Within HSE06+D3, a sheet of Bi2Te3 [R3m] (3 layers) is found to have a calculated band gap of 0.90 eV. Experiment gives Bi2Te3 (rhombohedral tetradymite, R-3m) a band gap of 0.14 eV (film, 10 layers, 300 K, ARPES).
A neutral Al vacancy (site 2 of 5) in ZnGa3Al12 [P4/mmm] (32-atom cell, from the pure elements) was studied in LDA (remark: doubtful: it includes the strain energy of another functional's geometry), where its formation energy equals 0.19 eV.
Within HSE06, Mg substituting for Sc (site 4 of 4) in Sc4GaAl3N8 [Cm] (1 in 8) is found to have a calculated widest gap near the Fermi level of 3.356 eV and a calculated gap between filled and empty levels of 0.000 eV.
Within SevenNet-0 (machine-learned potential), tetragonal Mo₃Nb₅ [P4/mmm] is found to have a formation energy of -0.18 eV/atom.
Within r2SCAN+D3(BJ), a (112̄0)-oriented trigonal ordered Mg₀.₅Cd₀.₅S₀.₇₅Te₀.₂₅ surface [P3m1] (6.3 Å thin film) is found to have a calculated band gap of 2.47 eV.
A thin film exposing the (010) face of AlTi₂ (thickness of about 9 Å, with substitution of the outermost Al by In) was studied in PBEsol, where its magnetic moment equals 0.10 μB/atom.
a (1 0 0)-oriented orthorhombic AsRu₅Ta₂ surface [Pbam] (13.5 Å thin film) was studied in r2SCAN+D3(BJ)-ATM, where its work function equals 4.22 eV.
triclinic Ag₅Bi₂MgSe₈ [P1] (dopants close together) was studied in LDA, where its density of states within about 0.4 eV of the Fermi level equals 0.520 states/eV per atom.
monoclinic BiO₂S₃SbSr₂ [Cm] was studied in SOGGA11 (remark: doubtful: it includes the strain energy of another functional's geometry), where its formation energy equals -1.23 eV/atom.
A neutral Nb vacancy (site 3 of 4) in TiNb15 [Pm-3m] (32-atom cell, Ti-rich) was studied in PET-OMat-S (machine-learned potential), where its formation energy equals 2.55 eV.
Within PBEsol, a (1 1 0)-oriented cubic HfIr₂Mn surface [Fm3̄m] (8.9 Å thin film) is found to have a surface energy of 2.18 J/m2.
In2AlP2As [Cm] was studied in HSE06, where its calculated widest gap near the Fermi level equals 1.742 eV and its calculated gap between filled and empty levels equals 1.742 eV.
a (1 1 0)-oriented cubic CrH₆Rb₃ surface [Fm3̄m] (9.3 Å thin film) was studied in r2SCAN, where its ionization potential equals 3.77 eV.
In3Ga3SeTe5 [Cm] was studied in r2SCAN+D3(BJ), where its lattice constant a equals 18.13 Å, its lattice constant b equals 4.141 Å and its lattice constant c equals 10.68 Å.
tetragonal IrO₄W [I4₁md] was studied in PBEsol, where its formation energy equals -1.38 eV/atom.
Within MACE-MPA-0+D3(BJ) (machine-learned potential), monoclinic ordered Ba₁.₅Sr₀.₅HfSe₄ [Pm] is found to have a volume of 32.1 Å³/atom.